First-principles data

Formula	Symmetry	observed	Functional	Result
B2 IrY	Pm-3m	a = 3.4 Å (diffraction)	DFT-PBE	lattice constant a 3.431 Å
AgLaSb2	P4/nmm	a = 4.391, c = 10.848 Å (tetragonal ZrCuSi2-type, powder XRD)	MS2	lattice constant a 4.390 Å; cell parameter along the c axis 10.743 Å
cubic elpasolite Cs2F6KMn	-	a = 9.067 Å (single crystal, single-crystal X-ray diffraction)	DFT (r2SCAN)	lattice constant a 9.029 Å
FeSi-type AlPt	-	a = 4.863 Å (FeSi type, powder XRD with LaB6 standard)	r2SCAN0	lattice constant a 4.850 Å
reedmergnerite (BNaO8Si3)	-	a = 7.839, b = 12.373, c = 6.807 Å (triclinic feldspar, B ordered in T1o, single crystal, 300 K, C-1 setting, single-crystal X-ray diffraction, on the paper's own axes)	HSE06+D3	lattice constant a 6.782 Å; length of lattice vector b 7.144 Å; cell parameter along the c axis 7.391 Å; lattice angle α 115.73 degrees; angle between the a and c axes 100.56 degrees; unit cell angle ∠(a, b) 106.89 degrees
B11Li6O22Rb5	C2	-	hybrid DFT (HSE06)	lattice constant a 11.722 Å; length of lattice vector b 7.106 Å; cell parameter along the c axis 13.898 Å; angle between the a and c axes 107.77 degrees
cubic dithallium trioxide	-	a = 10.59 Å (D5_3 (bixbyite type), diffraction)	DFT-PBEsol	lattice constant a 10.607 Å
cubic niobium(III) nitride	-	a = 4.388 Å (δ, NaCl type, N-deficient, NbN0.88-NbN0.98)	revPBE	lattice constant a 4.436 Å
jamesonite FePb4S14Sb6	-	-	MS2	lattice constant a 3.888 Å; length of lattice vector b 19.301 Å; cell parameter along the c axis 15.667 Å; angle between the a and c axes 90.58 degrees
hexagonal GePd2	-	a = 6.67 Å (C22)	revPBE+D3	lattice constant a 6.771 Å; cell parameter along the c axis 3.289 Å
Rh3Th7	P63mc	a = 10.031, c = 6.287 Å (D102)	DFT (LDA)	lattice constant a 9.807 Å; cell parameter along the c axis 6.139 Å
L12 Pt3Sc	Pm-3m	a = 3.954 Å (Cu3Au type)	HSE06+D3	lattice constant a 3.911 Å